{"compound": "RuCoNi2Si8", "space_group": "P2/m", "method": "SevenNet-l3i5 (machine-learned potential)", "cell volume per atom [Å^3/atom]": 13.6}
{"compound": "SnSiO4", "space_group": "C2", "system": "+1.5% uniaxial strain along [010]", "method": "DFT (PBEsol)", "cell volume per atom [Å^3/atom]": 18.2}
{"compound": "Sc2In2AlN5", "space_group": "I4mm, #107", "method": "SCAN", "calculated minimum direct band gap [eV]": 0.936}
{"compound": "CoFe", "space_group": "Cmmm, #65", "system": "uniaxially strained by +4.5% along [100]", "observed": "unstrained CoFe (CsCl type (B2), Pm-3m): saturation moment per atom = 2.35 μB (atomically ordered)", "method": "DFT (PBE)", "magnetization M [Bohr magnetons per atom]": 2.18}
{"compound": "Ta3Mn8Al", "space_group": "P3m1", "method": "DFT (PBE)", "magnetization M [Bohr magnetons per atom]": 0.00}
{"compound": "ordered Mg0.25Zn0.75O", "space_group": "R3m, #160", "system": "uniaxially strained by -1% along [1-100]", "method": "DFT (PBEsol)", "remark": "doubtful: the differences between the cells may be largely numerical noise or rounding", "electron effective mass [m0]": 0.18}
{"compound": "As2STe2", "system": "2D slab", "method": "PBE+D3(BJ)", "remark": "doubtful", "EA [eV]": 5.07}
{"compound": "NbZr3O8", "space_group": "R-3m", "system": "at 5 GPa", "method": "DFT (PBEsol)", "cell volume per atom [Å^3/atom]": 10.5}
{"compound": "alpha-WO3", "space_group": "P4/ncc, #130", "observed": "volume = 13.74 Å³/atom (diffraction)", "method": "DFT (PBEsol)", "cell volume per atom [Å^3/atom]": 13.6}
{"compound": "BaSrTi2O6", "space_group": "Fm-3m", "system": "at 7.5 GPa", "method": "DFT (PBE)", "cell volume per atom [Å^3/atom]": 12.1}
{"compound": "TiRu2NiSi4", "space_group": "Pm", "method": "r2SCAN meta-GGA", "remark": "doubtful: it includes the strain energy of another functional's geometry", "E_f [eV atom⁻¹]": -0.51}
{"compound": "RuPdGe2", "space_group": "P21", "method": "PET-OMat-S (machine-learned potential)", "E_f [eV atom⁻¹]": -0.32}
{"compound": "LuGa3O6", "space_group": "Cm", "method": "DFT (PBE)", "remark": "without LO-TO splitting", "top zone-centre optical mode [cm⁻¹]": 752}
{"compound": "Na2CO3", "space_group": "P6_3/mmc, #194", "system": "+3% (0001) biaxial strain", "method": "WC", "remark": "doubtful", "harmonic average of the effective mass of holes over crystal directions [m0]": 2.304}
{"compound": "TiTa5Ru6", "space_group": "P2/m, #10", "system": "at 3 gigapascals", "method": "r2SCAN meta-GGA", "mean density of states in a window of roughly ±0.4 eV centred on E_F [states/eV per atom]": 0.556}
{"compound": "vacancy-ordered double perovskite Cs2TeCl6", "method": "DFT (PBE)", "mean electronic dielectric constant ε_∞": 3.342, "static refractive index n(0) averaged over directions": 1.828, "birefringence n_∥ − n_⊥ relative to the optic axis": 0.000}
{"compound": "Mg2Zn2S3Se", "space_group": "Amm2, #38", "system": "-2% (100) biaxial strain", "method": "optB88-vdW", "cell volume per atom [Å^3/atom]": 22.4}
{"compound": "ordered Ga0.5Al0.5N", "space_group": "R-3m, #166", "system": "at 6 gigapascals", "method": "DFT-LDA", "calculated minimum direct band gap [eV]": 3.007}
{"compound": "hexagonal BN", "system": "uniaxially strained by +2% along [0001]", "method": "r2SCAN+rVV10", "total energy per atom referenced to zero strain [meV atom⁻¹]": -0.084, "uniaxial stress (tension positive) [GPa]": 0.700}
{"compound": "Ca3TiCAs2", "space_group": "P-6m2, #187", "system": "at 1 gigapascals", "method": "r2SCAN meta-GGA", "remark": "not the ground state", "mean density of states in a window of roughly ±0.2 eV centred on E_F [states/eV per atom]": 0.500, "spin polarisation in the vicinity of the Fermi level [%]": 12.02, "largest atomic spin magnetic moment [μB]": 0.619}
{"compound": "GaSb-I", "method": "DFT (PBE)", "cell volume per atom [Å^3/atom]": 30.4}
{"compound": "TiAl", "space_group": "R-3m, #166", "method": "PET-OMat-S (machine-learned potential)", "cell volume per atom [Å^3/atom]": 16.6}
{"compound": "RuPd2Ni3Si3", "space_group": "Amm2", "method": "PET-OMat-S (machine-learned potential)", "remark": "without LO-TO splitting", "top zone-centre optical mode [cm⁻¹]": 392}
{"compound": "Zr6NbGeO16", "space_group": "C2, #5", "method": "DFT (PBE)", "E_f [eV atom⁻¹]": -3.07}